We ran DFT (PBEsol) on tetragonal NbZrCN [P4/mmm, #123] and found that its density is 7.632 g/cm³, its mean distance to the nearest neighbour is 2.246 Å, its lattice constant a is 3.176 Å, its lattice constant c is 4.534 Å and its mean distance from the Nb site to its 6 nearest neighbours is 2.253 Å.
We ran PET-OMAD-S (machine-learned potential) on NaCO2 [P21/c] (-0.5% uniaxial strain along [010]) and found that its volume is 12 Å³ per atom. Experimentally, unstrained NaCO2 (P21/c) has a volume of 11.71 Å³/atom (140 K, diffraction).
We ran PBE+U on tetragonal Mg3CrO4F [I4/mcm, #140] and found that its largest spin moment on one atom is 2.790 μB.
We ran PBE+U on monoclinic Li4NbFe3O8 [C2/m, #12] and found that its lattice constant a is 10.47 Å, its lattice constant b is 6.077 Å, its lattice constant c is 6.038 Å and its β of the conventional cell is 124.5 °.
We ran DFT (PBEsol) on an ultrathin sheet of BiBr3 and found that its mean distance to the nearest neighbour is 2.867 Å, its height between the outermost atoms is 3.332 Å, its lattice constant a is 7.209 Å and its mean distance from the Br site to its 2 nearest neighbours is 2.867 Å.
When trigonal In4Al2P3Sb3 [P3m1, #156] (+2.25% uniaxial strain along [0001], other dimensions held) is calculated with MACE-MPA-0 (machine-learned potential), the energy relative to the unstrained cell is 4.032 meV/atom and the uniaxial stress, positive in tension is 1.920 GPa.
We ran DFT (PBE) on monoclinic TeSe5 [C2, #5] and found that its volume is 30 Å³ per atom.
When monoclinic CdSnO3 [C2/m, #12] is calculated with DFT (PBEsol) (remark: doubtful), the hole mass (harmonic mean over directions) is 1.317 m_e.